First-principles data

YRe4P2 (P42/mnm)
functional: r2SCAN meta-GGA
bulk modulus: 269 GPa

β-Ga₂O₃/β-Al₀.₇₅In₀.₂₅GaO₃ heterojunction grown on β-Ga₂O₃(010)
functional: a dielectric-dependent hybrid+SOC
electron barrier from the first layer into the second: 0.518 eV
calculated first layer's gap: 5.04 eV
calculated second layer's gap: 5.54 eV

cubic C(110)/CuAlTe₂(110)
functional: r2SCAN+rVV10 with HSE06 band edges
valence offset (film less substrate): -0.246 eV
conduction offset (film less substrate): 2.95 eV

R-3m Ba3As2O8(01-12) on F-43m GaAs(110)
functional: r2SCAN+rVV10 with HSE06 band edges
valence offset (film less substrate): -3.87 eV
conduction offset (film less substrate): 1.10 eV

Cr(110) grown on cubic C(110), fit 3
functional: r2SCAN+rVV10
shortest distance across: 1.92 Å

Lu on In2AsP(001)
functional: r2SCAN meta-GGA
interface energy: -2.71 J/m²

HfNCl on SnS2
functional: r2SCAN+rVV10
binding energy: 12.6 meV/Å²
spacing: 3.37 Å
interface dipole: -0.0580 eV

Zr₃Ta₂SiB₈ (P6̄m2, No. 187), (101̄3) slab
functional: r2SCAN meta-GGA
surface energy: 2.97 J/m2

P42/nmc ZrO2(101) on Pna21 ZnGeN2(100), fit 2
functional: r2SCAN+rVV10 with HSE06 band edges
valence offset (film less substrate): -2.15 eV
conduction offset (film less substrate): 0.275 eV

LaCd(100) grown on hexagonal Si₃N₄(101̄0)
functional: r2SCAN+rVV10
shortest distance across: 2.38 Å
interface dipole: -2.37 eV

Ba₄Ta₂O₉(0001) grown on CaMg₂N₂(0001)
functional: r2SCAN+rVV10
work of separation: 0.715 J/m²
shortest distance across: 1.99 Å
interface dipole: -2.67 eV

NbV₂W₇ (P2/m, No. 10), (102̄) slab
functional: r2SCAN meta-GGA
surface energy: 3.58 J/m2

MgI₂(0001) grown on HfS₂(0001)
functional: r2SCAN+rVV10
work of separation: 0.202 J/m²
shortest distance across: 3.70 Å
interface dipole: -0.110 eV

NaCl(100) grown on Ta₃N₅(001)
functional: r2SCAN+rVV10
work of separation: 0.672 J/m²
shortest distance across: 2.37 Å
interface dipole: -0.338 eV

In₀.₁₈₇₅Ga₀.₈₁₂₅As₀.₅₆₂₅P₀.₄₃₇₅/InAlP (In fraction 0.25) heterojunction grown on GaAs(001)
functional: HSE06+SOC
electron barrier from the first layer into the second: -0.128 eV
hole barrier from the first layer into the second: 0.655 eV
calculated first layer's gap: 1.52 eV
calculated second layer's gap: 2.05 eV

Gd on Si(111)
functional: r2SCAN meta-GGA
interface energy: -1.72 J/m²

Ruddlesden-Popper SrLa₂Al₂O₇
functional: r2SCAN meta-GGA
shear modulus: 97 GPa
Young's modulus: 247 GPa
experiment: shear modulus 100 GPa (polycrystal, 88.1% dense, ultrasonic)

P-6m2 TaN(10-10) on F-43m AlAs(110)
functional: r2SCAN+rVV10
remark: this method failed a lab check: work of separation
work of separation: 0.910 J/m²

Fm-3m NaBr(100) on I-42d AgGaSe2(110), fit 2
functional: r2SCAN+rVV10
work of separation: 0.253 J/m²
shortest distance across: 2.63 Å
interface dipole: -0.895 eV

CdCl₂(0001)/TeO₃(101̄1)
functional: r2SCAN+rVV10 with HSE06 band edges
valence offset (film less substrate): 0.922 eV
conduction offset (film less substrate): 2.64 eV

KF(100)/AgI(110)
functional: r2SCAN+rVV10 with HSE06 band edges
valence offset (film less substrate): -2.62 eV
conduction offset (film less substrate): 3.50 eV

amorphous SiO₂/HfO₂ interface modified by an oxide layer of 50 at.% Ba and 50 at.% Mg on a cation basis
functional: r2SCAN meta-GGA
remark: a learned potential made the glass
added thickness: 2.30 Å
energy per cation from its crystalline oxide: -0.790 eV

AgTaO₃/CaSnO₃ heterojunction grown on GdScO₃(001)
functional: a dielectric-dependent hybrid+SOC
hole barrier from the first layer into the second: 1.30 eV
calculated first layer's gap: 3.29 eV
calculated second layer's gap: 4.93 eV

P63/m Ba4Ta2O9(10-10) on F-43m BeS(110)
functional: r2SCAN+rVV10
work of separation: 0.155 J/m²
shortest distance across: 3.07 Å
interface dipole: -0.150 eV

Ti(101̄0) contact to LaOCl(001)
functional: r2SCAN+rVV10 with HSE06 band edges
remark: this method failed a lab check: a barrier's change between two metals on one substrate
electron barrier: 1.09 eV
hole barrier: 4.51 eV

Mn₅Co₄B₂ (I4₁/amd, No. 141)
functional: r2SCAN meta-GGA
shear modulus: 132 GPa
Young's modulus: 324 GPa

PdHf₃O₈ (Pnc2, No. 30)
functional: r2SCAN meta-GGA
density: 9.05 g/cm³
energy above competing phases: 55 meV/atom
cohesive energy: 6.73 eV/atom

Cu₂CdSnS₄(001) grown on CaF₂(110)
functional: r2SCAN+rVV10
work of separation: 0.446 J/m²
shortest distance across: 2.14 Å
interface dipole: 1.18 eV

Ba₅Sb₃Br (P6₃/mcm, No. 193)
functional: r2SCAN+rVV10
volume: 38.7 Å³/atom

SnS₂/arsenene bilayer
functional: r2SCAN+rVV10
binding energy: 11.8 meV/Å²
spacing: 3.55 Å
interface dipole: -0.0290 eV

BiTeBr/antimonene bilayer
functional: r2SCAN+rVV10
remark: unreliable, as it has next to no gap
binding energy: 10.4 meV/Å²
spacing: 3.59 Å
interface dipole: 0.123 eV

R-3m PtTe(0001) on P6/mmm SrPd5(10-10)
functional: r2SCAN+rVV10
work of separation: 1.95 J/m²
shortest distance across: 2.58 Å
contact potential: -0.583 eV